a learned potential, harmonic, on a structure that the potential relaxed and DFT didn't run on monoclinic Ca₂La₂Cu₄O₉ (C2/m) finished: lowest zone-center optical phonon frequency (MLIP, imaginary shown as negative) = 69 cm⁻¹, highest Γ-point phonon frequency without LO-TO splitting (machine-learning potential) = 616 cm⁻¹, minimum phonon frequency over cell-doubling q-points with a machine-learned interatomic potential (negative values denote imaginary frequencies) = 41 cm⁻¹, frequency of the most unstable phonon mode with a machine-learned interatomic potential (negative, or 0 if all modes are stable) = 0 cm⁻¹, highest phonon wavenumber calculated with a machine-learning force field = 627 cm⁻¹, first moment of the normalised phonon DOS from a machine-learned potential = 298 cm⁻¹
a learned potential, harmonic, on a structure that the potential relaxed and DFT didn't run on rhombohedral sodium zinc fluoride (NaZnF₃) (R3) finished: lowest zone-center optical phonon frequency (MLIP, imaginary shown as negative) = 29 cm⁻¹, highest Γ-point phonon frequency without LO-TO splitting (machine-learning potential) = 514 cm⁻¹, minimum phonon frequency over cell-doubling q-points with a machine-learned interatomic potential (negative values denote imaginary frequencies) = 29 cm⁻¹, frequency of the most unstable phonon mode with a machine-learned interatomic potential (negative, or 0 if all modes are stable) = 0 cm⁻¹, highest phonon wavenumber calculated with a machine-learning force field = 543 cm⁻¹, first moment of the normalised phonon DOS from a machine-learned potential = 237 cm⁻¹
a learned potential, harmonic, on a structure that the potential relaxed and DFT didn't run on tetragonal Li₅GaSe₄ (I4̄2m) finished: lowest zone-center optical phonon frequency (MLIP, imaginary shown as negative) = 96 cm⁻¹, highest Γ-point phonon frequency without LO-TO splitting (machine-learning potential) = 442 cm⁻¹, minimum phonon frequency over cell-doubling q-points with a machine-learned interatomic potential (negative values denote imaginary frequencies) = 41 cm⁻¹, frequency of the most unstable phonon mode with a machine-learned interatomic potential (negative, or 0 if all modes are stable) = 0 cm⁻¹, highest phonon wavenumber calculated with a machine-learning force field = 444 cm⁻¹, first moment of the normalised phonon DOS from a machine-learned potential = 234 cm⁻¹
PET-OMat, harmonic, on a structure that the potential relaxed and DFT didn't run on monoclinic Li₄Co₅O₁₀ (C2/m) finished: lowest zone-center optical phonon frequency (MLIP, imaginary shown as negative) = 110 cm⁻¹, highest Γ-point phonon frequency without LO-TO splitting (machine-learning potential) = 705 cm⁻¹, minimum phonon frequency over cell-doubling q-points with a machine-learned interatomic potential (negative values denote imaginary frequencies) = 49 cm⁻¹, frequency of the most unstable phonon mode with a machine-learned interatomic potential (negative, or 0 if all modes are stable) = 0 cm⁻¹, highest phonon wavenumber calculated with a machine-learning force field = 705 cm⁻¹, first moment of the normalised phonon DOS from a machine-learned potential = 400 cm⁻¹
PET-OMat, harmonic (on a structure that the potential relaxed and DFT didn't) run on szomolnokite (FeSO4·H2O) (C2/c), element: Fe finished: lowest zone-center optical phonon frequency (MLIP, imaginary shown as negative) = 64 cm⁻¹, highest Γ-point phonon frequency without LO-TO splitting (machine-learning potential) = 3230 cm⁻¹, minimum phonon frequency over cell-doubling q-points with a machine-learned interatomic potential (negative values denote imaginary frequencies) = 55 cm⁻¹, frequency of the most unstable phonon mode with a machine-learned interatomic potential (negative, or 0 if all modes are stable) = 0 cm⁻¹, highest phonon wavenumber calculated with a machine-learning force field = 3272 cm⁻¹, first moment of the normalised phonon DOS from a machine-learned potential = 723 cm⁻¹ [experiment: highest zone-centre phonon = 3391 cm⁻¹ (powder, 295 K, FTIR transmission in KBr)]
PET-MAD, harmonic (on a structure that the potential relaxed and DFT didn't) run on rhombohedral strontium carbonate (SrCO₃) (R32) finished: lowest zone-center optical phonon frequency (MLIP, imaginary shown as negative) = 23 cm⁻¹, highest Γ-point phonon frequency without LO-TO splitting (machine-learning potential) = 1389 cm⁻¹, minimum phonon frequency over cell-doubling q-points with a machine-learned interatomic potential (negative values denote imaginary frequencies) = -66 cm⁻¹, frequency of the most unstable phonon mode with a machine-learned interatomic potential (negative, or 0 if all modes are stable) = -66 cm⁻¹, highest phonon wavenumber calculated with a machine-learning force field = 1495 cm⁻¹ [experiment: SrCO3 (Pnma): highest zone-centre phonon = 1546 cm⁻¹ (298 K, Raman spectroscopy)]
a learned potential, harmonic, on a structure that the potential relaxed and DFT didn't run on SrAg2(CN)4 (I4/mmm) finished: lowest zone-center optical phonon frequency (MLIP, imaginary shown as negative) = 50 cm⁻¹, highest Γ-point phonon frequency without LO-TO splitting (machine-learning potential) = 2209 cm⁻¹, minimum phonon frequency over cell-doubling q-points with a machine-learned interatomic potential (negative values denote imaginary frequencies) = -50 cm⁻¹, frequency of the most unstable phonon mode with a machine-learned interatomic potential (negative, or 0 if all modes are stable) = -50 cm⁻¹, highest phonon wavenumber calculated with a machine-learning force field = 2209 cm⁻¹
a learned potential, harmonic, on a structure that the potential relaxed and DFT didn't run on CsAuF4 (I4/mcm) finished: lowest zone-center optical phonon frequency (MLIP, imaginary shown as negative) = -23 cm⁻¹, highest Γ-point phonon frequency without LO-TO splitting (machine-learning potential) = 609 cm⁻¹, minimum phonon frequency over cell-doubling q-points with a machine-learned interatomic potential (negative values denote imaginary frequencies) = -24 cm⁻¹, frequency of the most unstable phonon mode with a machine-learned interatomic potential (negative, or 0 if all modes are stable) = -24 cm⁻¹, highest phonon wavenumber calculated with a machine-learning force field = 654 cm⁻¹